CsNa2RhCl6 in R-3, #148, at 4 GPa / MN12-SX / computed smallest valence-to-conduction band gap at the same k-point 4.377 eV
GeS2 in I-42d, at 6 GPa / PBEsol / volume 19.3 Å3/atom; vs measured: GeS2 (I-42d) at ambient pressure: volume 22.88 Å³/atom (diffraction)
AlKO$_4$Si in I$\bar{4}$, #82, biaxially strained by +3.6% in the (110) plane / r2SCAN / lowest zone-center optical phonon frequency (negative if imaginary) 55.86 cm-1 / average electronic part of the relative permittivity 2.230 / orientationally averaged refractive index in the long-wavelength limit 1.493; vs measured: unstrained AlKO4Si (kaliophilite): refractive index 1.532 (at 589 nm, single tabulated index)
YCoSi (yttrium cobalt silicide) in P4/nmm, #129 / r2SCAN / net magnetization 0.09 μ_B/atom
Sr$_3$CuAg$_2$As$_3$ (strontium copper silver arsenide) in R32, #155, biaxially strained by -3% in the (10$\bar{1}$0) plane / PBEsol / lowest zone-center optical phonon frequency (negative if imaginary) 69.15 cm-1
K$_2$CaSn$_2$S$_4$ (potassium calcium tin sulfide) in C2/m, #12, biaxially strained by +2.4% in the (100) plane / r2SCAN / E$_{strain}$ 3.255 meV per atom / average in-plane stress (tensile positive) 0.689 GPa
Fe2CoNi3 in P2/m, on the lattice of Fe2CoPt3 / HSE12s / net magnetization 2.01 μ_B/atom
As$_2$Ga$_3$P in Imm2, #44 / PBEsol / computed band gap 0.84 eV
CPbSi in P$\bar{3}$m1, #164 / HSE12s (remark: without LO-TO splitting) / highest phonon wavenumber at q = 0 (without LO–TO splitting) 1460 cm-1
InTe (indium telluride) in Fm$\bar{3}$m, #225 / r2SCAN / bulk modulus B$_0$ 46 GPa; vs measured: bulk modulus 69.7 GPa (6-coordinate)
intermetallic MgTi$_2$Mo in P4/mmm, #123 / vdW-DF3-opt2 / formation energy -0.02 eV atom⁻¹
CdNa$_2$Se$_4$Si in I$\bar{4}$2m, #121 / PBEsol+D4 / Debye temperature Θ$_D$ from the average sound velocity 208.1 K
Ta2W in C2/m / r2SCAN / computed band gap 0.00 eV
GaLa$_4$Mg$_2$N$_2$Tl in I4/mmm, #139 / optPBE-vdW / formation energy -0.79 eV atom⁻¹
CaAu2GeS4 in I222 / TASK / hole effective mass (harmonic mean over directions) 0.675 m_0
HfPdGe (hafnium palladium germanide) in P6$_3$mc, #186 / MS2 / formation energy -0.81 eV atom⁻¹
Nb$_3$VSe$_2$ (niobium vanadium selenide) in P4mm, #99 / r2SCAN+D3(BJ) / density of states N(E) averaged over approximately E$_F$ ± 0.4 eV 0.568 states/eV per atom / max. Γ phonon freq. (computed cell) 298.3 cm-1
YLuV$_2$Se$_8$ (yttrium lutetium vanadium selenide) in I$\bar{4}$, #82, biaxially strained by +1.5% in the (001) plane, cell otherwise fixed / TM / E$_{strain}$ 5.238 meV per atom / average in-plane stress (tensile positive) 2.255 GPa
RbAgTiF6 in P312, on the lattice of KAgTiF6 / PBEsol / computed band gap 2.52 eV
nine-layer rhombohedral BaO$_3$Ru / PET-MAD-S 1.6 (machine-learned potential) (remark: without LO-TO splitting) / highest phonon wavenumber at q = 0 (without LO–TO splitting) 619 cm-1; vs measured: highest zone-centre phonon 625 cm⁻¹ (9-layer polytype, single crystal, 300 K, Raman scattering)
CsRbAl2S4 in C2 / PBEsol / volume 29.0 Å3/atom
CdMgSe$_3$TeZn$_2$ in Cm, #8, sheared by +0.75% between the [010] and [001] axes / LDA / E$_{strain}$ 0.097 meV per atom / shear stress σ$_s$ 0.166 GPa
AgInGeSe4 in I-4, +1% uniaxial strain along [001] / HSE06 (remark: without LO-TO splitting) / highest phonon wavenumber at q = 0 (without LO–TO splitting) 281 cm-1
Mg2Zn3O5 in Cm, on the lattice of Cd2Zn3O5 / GW (G0W0@HSE06) / computed smallest valence-to-conduction band gap at the same k-point 3.536 eV; vs measured: Zn0.6Mg0.4O (alloy, wurtzite, P63mc): optical gap 4.35 eV (film, 298 K, direct-gap plot, excitonic edge, barrier layer, optical transmittance)